First-principles data

We ran r2SCAN+SOC on ZnPt2Y in I4/mmm, #139 and found that its energy of formation is -0.9 eV per atom.
When Cd3Ir2Fe in P4/mmm, #123 is calculated with MACE-MPA-0 (machine-learned potential) (remark: not the ground state), the energy of formation is 0.4 eV per atom.
When InPt7 in Fm-3m, #225 is calculated with r2SCAN meta-GGA, the energy of formation is -0.2 eV per atom.
When Au2InGaO4 in P-6m2 is calculated with DFT (PBEsol), the energy of formation is -1.1 eV per atom.
When SrTeF6 in Fm-3m, #225 is calculated with WC, the energy of formation is -2.8 eV per atom.
We ran r2SCAN meta-GGA on CdLiPTe4 in I-4, #82 and found that its energy of formation is -0.3 eV per atom.
We ran DFT (PBEsol) on GaTa2 in P63/mmc, #194 and found that its energy of formation is -0.1 eV per atom.
We ran SCAN on AlAuHf in P63/mmc, #194 (remark: doubtful: it includes the strain energy of another functional's geometry) and found that its energy of formation is -0.8 eV per atom.
When Hg5S3SeTe in Imm2, #44 is calculated with PET-OMAD-S (machine-learned potential), the energy of formation is -0.2 eV per atom.
We ran r2SCAN+SOC on Ru3NbTa in Cmcm, #63 (remark: doubtful: it includes the strain energy of another functional's geometry) and found that its energy of formation is -0.2 eV per atom.
When Mg2SnGeSe6 in R3 is calculated with LAK (remark: doubtful: it includes the strain energy of another functional's geometry), the energy of formation is -0.6 eV per atom.
We ran DFT (PBEsol) on AgPd2Zr in I4/mmm, #139 and found that its energy of formation is -0.6 eV per atom.
When GeAs2STe3 in R3m, #160 is calculated with rev-vdW-DF2, the energy of formation is -0.1 eV per atom.
We ran r2SCAN meta-GGA on V3C in Cmcm, #63 and found that its energy of formation is -0.4 eV per atom.
When InAg2CaS4 in I-42m, #121 is calculated with PET-MAD-S 1.6 (machine-learned potential), the energy of formation is -0.9 eV per atom.
When AlTlS2 in I4/mcm, #140 is calculated with DFT (PBEsol), the energy of formation is -0.8 eV per atom.
When MgTaPt2 in P4/mmm is calculated with MS-B86bl, the energy of formation is -0.8 eV per atom.
We ran SCAN on Ga2ZnPdCa in I-4m2, #119 (remark: doubtful: it includes the strain energy of another functional's geometry) and found that its energy of formation is -0.6 eV per atom.
We ran SevenNet-0 (machine-learned potential) on Ni5Ta in F-43m, #216 and found that its energy of formation is -0.2 eV per atom.
We ran SOGGA on Sr2LaFe2RuO9 in P-3m1 and found that its energy of formation is -2.1 eV per atom.
We ran optPBE-vdW on wadsleyite (Mg2SiO4) (remark: doubtful: it includes the strain energy of another functional's geometry) and found that its energy of formation is -3.0 eV per atom. Experimentally, it has a formation enthalpy of -2147 kJ/mol (powder, 298 K, drop-solution calorimetry).
When VMo2ZrSi4 in Pmm2, #25 is calculated with r2SCAN+D3(BJ)+SOC (remark: doubtful: it includes the strain energy of another functional's geometry), the energy of formation is -0.3 eV per atom.
When HfTiN in P3m1 is calculated with HSE06 hybrid DFT, the energy of formation is -1.3 eV per atom.
We ran HSE06 hybrid DFT on RhCuW2 in Pmm2, #25 and found that its energy of formation is 0.1 eV per atom.
When Hf4ZnAlO2 in P-6m2 is calculated with r2SCAN meta-GGA, the energy of formation is -1.3 eV per atom.
We ran HSE06 hybrid DFT on AlScBa in P4/nmm, #129 and found that its energy of formation is -0.2 eV per atom.
When AlTi4C2As in P-6m2, #187 is calculated with DFT-LDA (remark: doubtful: it includes the strain energy of another functional's geometry), the energy of formation is -0.9 eV per atom.
When PbCs2Sb2 in Ibam, #72 is calculated with r2SCAN meta-GGA, the energy of formation is -0.4 eV per atom.
When PbAgKF6 in P312, #149 is calculated with optB88-vdW, the energy of formation is -2.1 eV per atom.
When rhombohedral SnCdO3 is calculated with DFT (PBEsol), the energy of formation is -1.5 eV per atom.
We ran r2SCAN+rVV10 on NiZr3N in Cmcm, #63 and found that its energy of formation is -1.1 eV per atom.
We ran rMS-RPBEl on GaAlSi2O6 in P31m, #157 and found that its energy of formation is -2.3 eV per atom.